Computed values

Compound, Space group, Case, Method, Volume [Å^3/atom], experiment
Cu8TiZrSc2, I4/mmm, -, r²SCAN, 14.5, -
CdCu2GeTe2Se2, Fmm2, -, SG4, 25.2, -
W5Ta3, Im-3m, -, HSE12, 16.4, -
CdAl2O4, Pnma, -, r²SCAN, 9.4, -
N2O, Pnma, -, PET-OMAD-S+D3(BJ) (machine-learned potential), 15.9, -
Mo2N, R-3m, under 4 GPa pressure, r²SCAN, 11.8, Mo2N (I41/amd) at ambient pressure: volume 11.76 Å³/atom (diffraction)
VNiGa2, P4/mmm, -, HSE, 12.8, -
Y4AsSbBi2, P2/m, -, GGA-PBEsol, 28.2, -
SnO2, Ibam, -, GGA-PBEsol, 17.1, SnO2 (P42/mnm): volume 11.91 Å³/atom (diffraction)
SnZrO4, C2/c, -, GGA-PBEsol, 11.4, -
WHfS2Te2, P3m1, -, rVV10, 24.3, -
Au5Sn, R32, -, HSE12, 18.4, volume 17.88 Å³/atom (diffraction)
YSH, P6_3/mmc, ε_biax = -1% in the (11-20) plane, SCAN0, 14.8, -
GeSiC2, P-4m2, -, GGA-PBEsol, 11.1, -
HfZnCu2S4, I-42m, -, SevenNet-0 (machine-learned potential), 20.2, -
Sn2Pb2SeTe3, R3m, -, PBEsol0, 30.9, -
NbZrAs, I4/mmm, ε_biax = +1.6% in the (001) plane, TM, 18.6, -
GeSi7, I-42m, -, Tersoff (force field), 20.3, -
MoNi3, Pmmm, -, MACE-MPA-0 (machine-learned potential), 12.1, MoNi3 (Pmmn): volume 11.90 Å³/atom (diffraction)
SbNS2Cl6, Immm, under 1 GPa pressure, HSE06+D3, 25.2, SbNS2Cl6 (Immm) at ambient pressure: volume 26.22 Å³/atom (diffraction)
CuAu2Fe, P4/mmm, -, r²SCAN+rVV10, 14.6, -
D022 Ni3V, -, -, HSEsol, 10.5, volume 11.31 Å³/atom (diffraction)
Al4PtRh3, Pmmm, under 6 GPa pressure, r²SCAN+D3(BJ)+SOC, 13.0, -
Nb4Se3S, P-6m2, -, PET-OMAD-S (machine-learned potential), 16.7, -